{"formula": "B2 potassium iodide", "xc": "SevenNet-l3i5 (machine-learned potential)", "mean atomic volume [Å³/atom]": 41, "experiment": "KI (Fm-3m): volume 44.09 Å³/atom (diffraction)"}
{"formula": "TiTa3N4", "sg": "R-3m", "case": "at 2 GPa", "xc": "DFT (PBE)", "a [Å]": 3.075, "unit-cell parameter c [Å]": 30.56, "density ρ [g/cm^3]": 12.88, "average nearest-neighbor distance [Å]": 2.177, "average of the 6 shortest interatomic distances from the Ti site [Å]": 2.149}
{"formula": "Sr3AsSb", "sg": "Pm-3m", "xc": "DFT (PBEsol)", "mean atomic volume [Å³/atom]": 38}
{"formula": "TiSnS2Se2", "sg": "C2/m", "xc": "SCAN", "electronic density of states near the Fermi level (within about 0.2 eV) [states/eV per atom]": 0.230}
{"formula": "MnPtNi6", "sg": "P4/mmm", "xc": "DFT-LDA", "electronic density of states near the Fermi level (within about 0.2 eV) [states/eV per atom]": 1.716, "spin polarization near the Fermi level [%]": -18.58, "largest atomic spin magnetic moment [Bohr magnetons]": 2.738}
{"formula": "BaPbZr2O6", "sg": "Cm", "case": "under biaxial strain of -1.5% in the (100) plane", "xc": "DFT-LDA", "calculated bandgap [eV]": 3.4}
{"formula": "V3AsO7", "sg": "R3m", "xc": "PBE+U", "largest atomic spin magnetic moment [Bohr magnetons]": 1.940}
{"formula": "HfVNb2N4", "sg": "Pmm2", "xc": "DFT (r2SCAN)", "electronic density of states near the Fermi level (within about 0.2 eV) [states/eV per atom]": 0.435}
{"formula": "Nb3Sb", "sg": "Pm-3n", "case": "under biaxial strain of -2% in the (111) plane", "xc": "PET-OMat-S (machine-learned potential)", "mean atomic volume [Å³/atom]": 18, "experiment": "unstrained Nb3Sb (Pm-3n): volume 18.19 Å³/atom (diffraction)"}
{"formula": "PbZn2PBi", "sg": "P4mm", "xc": "DFT (PBE)", "remark": "doubtful", "electronic density of states near the Fermi level (within about 0.2 eV) [states/eV per atom]": 0.407}
{"formula": "CuGa2SiN4", "sg": "P-6m2", "xc": "MACE-MPA-0 (machine-learned potential)", "remark": "without LO-TO splitting", "highest phonon wavenumber at q = 0 (without LO–TO splitting) [cm-1]": 622}
{"formula": "ordered Mg0.75Zn0.25O", "sg": "P4/mmm", "case": "-2.4% axial strain in the [001] direction", "xc": "DFT (PBE)", "mean atomic volume [Å³/atom]": 10}
{"formula": "WMoN", "sg": "I-4m2", "xc": "rSCAN", "electronic density of states near the Fermi level (within about 0.2 eV) [states/eV per atom]": 0.596}
{"formula": "Sr4MoFe3O12", "sg": "P4/mmm", "case": "+3% axial strain in the [100] direction", "xc": "DFT (PBEsol)", "calculated bandgap [eV]": 0.0}
{"formula": "Al2GaP3", "sg": "Cc", "case": "under biaxial strain of +1.5% in the (001) plane", "xc": "DFT (PBEsol)", "strain energy E_s [meV/atom]": 5.158, "mean in-plane normal stress in the tension-positive convention [GPa]": 2.718}
{"formula": "HgSnN2", "sg": "R3m", "case": "-1.2% axial strain in the [11-20] direction", "xc": "DFT (PBEsol)", "a [Å]": 3.577, "unit-cell parameter c [Å]": 17.71, "density ρ [g/cm^3]": 8.898, "average nearest-neighbor distance [Å]": 2.102, "minimum first-shell coordination distance d_min of N [Å]": 2.019, "longest N bond length in the first coordination shell [Å]": 2.363}
{"formula": "Ba2TiSnO6", "sg": "Amm2", "case": "+2% uniaxial strain along [001]", "xc": "DFT (PBE)", "strain energy E_s [meV/atom]": 2.590, "longitudinal stress in uniaxial tension (+) or compression (−) [GPa]": 3.134}
{"formula": "BiNbP2I2", "sg": "P2/m", "case": "on the lattice of InNbP2I2", "xc": "PBE+D3(BJ)", "electronic density of states near the Fermi level (within about 0.2 eV) [states/eV per atom]": 0.467}
{"formula": "ScNiAs", "sg": "F-43m", "xc": "MACE-MPA-0 (machine-learned potential)", "formation energy per atom [eV atom⁻¹]": -1.0}
{"formula": "HfTi2TaSi4", "sg": "Pmmm", "xc": "MACE-MPA-0 (machine-learned potential)", "mean atomic volume [Å³/atom]": 16}
{"formula": "skutterudite iridium triantimonide", "xc": "SCAN", "calculated bandgap [eV]": 0.3}
{"formula": "K2BiCPO7", "sg": "P21/m", "case": "+1.5% uniaxial strain along [100]", "xc": "optB88-vdW", "calculated bandgap [eV]": 3.9}
{"formula": "ordered Ge0.75Si0.25", "sg": "P-6m2", "xc": "DFT-LDA", "lowest q = 0 optical phonon frequency ν_opt (minus sign if imaginary) [cm-1]": 52.37}
{"formula": "lanthanum(III) oxide", "sg": "P6/mmm", "case": "+2% biaxial (0001) strain at constant perpendicular cell length", "xc": "DFT (PBEsol)", "calculated direct gap E_g,dir [eV]": 1.962, "experiment": "La2O3 (C-form, Ia-3): optical gap 5.6 eV (film, onset of strong absorption, UV absorption edge)"}
{"formula": "MnVO4", "sg": "P21/c", "case": "+0.8% biaxial strain in the (010) plane", "xc": "MACE-MPA-0 (machine-learned potential)", "mean atomic volume [Å³/atom]": 11}
{"formula": "Li4InVO6", "sg": "Cm", "case": "under biaxial strain of +0.5% in the (001) plane", "xc": "GW (G₀W₀@PBE)", "calculated direct gap E_g,dir [eV]": 5.172}
{"formula": "molybdenum ditelluride", "sg": "Pa-3", "xc": "PET-OMat-S (machine-learned potential)", "mean atomic volume [Å³/atom]": 25, "experiment": "MoTe2 (P63/mmc): volume 24.96 Å³/atom (diffraction)"}
{"formula": "ordered Hf0.8Zr0.2Se2", "sg": "P-3m1", "case": "under biaxial strain of -1.6% in the (0001) plane", "xc": "HSE06@PBE", "calculated bandgap [eV]": 0.9}
{"formula": "Na4RuIrO6", "sg": "C2", "xc": "MACE-MPA-0 (machine-learned potential)", "incompressibility [GPa]": 88}
{"formula": "SnSi5", "sg": "P21/m", "case": "under biaxial strain of +2% in the (001) plane", "xc": "r²SCAN+rVV10", "hole effective mass (harmonic mean over directions) [m₀]": 0.228, "strain energy E_s [meV/atom]": 10.45, "mean in-plane normal stress in the tension-positive convention [GPa]": 3.659}
{"formula": "ordered Sc0.5In0.5N", "sg": "Pmmm", "xc": "DFT (PBEsol)", "density ρ [g/cm^3]": 6.556, "average nearest-neighbor distance [Å]": 2.254, "a [Å]": 3.237, "lattice constant b [Å]": 4.570, "unit-cell parameter c [Å]": 9.647}
{"formula": "Ga2NP", "sg": "P3m1", "xc": "vdW-DF", "remark": "without LO-TO splitting", "highest phonon wavenumber at q = 0 (without LO–TO splitting) [cm-1]": 517}